Calculated properties

Q: What does HSE06@PBE give for Ge2SbAsTe5 [P3m1] (remark: doubtful: the step to a band edge, which was taken from another method's bands, may not hold here)?
A: The calculated bandgap is 0.34 eV.

Q: What does PBEsol give for Si2GeSn [R3m] (+1.5% shear strain between [11-20] and [0001])?
A: The mean nearest-neighbour distance is 2.448 Å, the minimum first-shell distance around Si is 2.397 Å and the longest center-to-vertex distance in the Si coordination polyhedron is 2.594 Å.

Q: What does PBEsol give for TaWCo6 [P-6m2] (-1% uniaxial strain along [0001])?
A: The density of states within about 0.2 eV of the Fermi energy is 0.946 states/eV per atom, the strain energy is 1.666 meV per atom and the longitudinal stress in uniaxial tension (+) or compression (−) is -4.807 GPa.

Task: estimate the PBE result for ScCd3C [Pm-3m] (on the lattice of ScAg3C) (remark: doubtful).
Answer: density of states within about 0.2 eV of the Fermi energy 0.378 states/eV per atom

Task: estimate the PBE0 result for LaTaO4 [P2/c].
Answer: calculated Eg^dir 6.584 eV

Q: What does MACE-MPA-0 (machine-learned potential) give for CaSc2FeO6 [R-3]?
A: The incompressibility is 76 GPa.

Q: What does PET-OMat-S (machine-learned potential) give for Al7P3Sb4 [Imm2]?
A: The volume per atom is 25.8 A^3/atom.

Q: What does RPBE+D3 give for InB3As4 [P-43m]?
A: The incompressibility is 92 GPa.

Q: What does PBE give for PtNi2Cu4 [R3m] (+1% uniaxial strain along [0001])?
A: The calculated bandgap is 0.00 eV.

Q: What does rev-vdW-DF2 give for AlBr3 [R-3]?
A: The volume per atom is 27.0 A^3/atom.
In the lab, AlBr3 (P21/c) shows a volume of 33.86 Å³/atom (diffraction).

Q: What does rVV10 give for CdSn2ZnO4 [P4mm] (at 2 GPa)?
A: The volume per atom is 15.4 A^3/atom.

Task: estimate the PBE result for LiBiTi2O6 [Pmm2] (+2.4% uniaxial strain along [100], other dimensions held) (remark: doubtful).
Answer: direction-averaged hole mass mh (harmonic mean) 1.954 m₀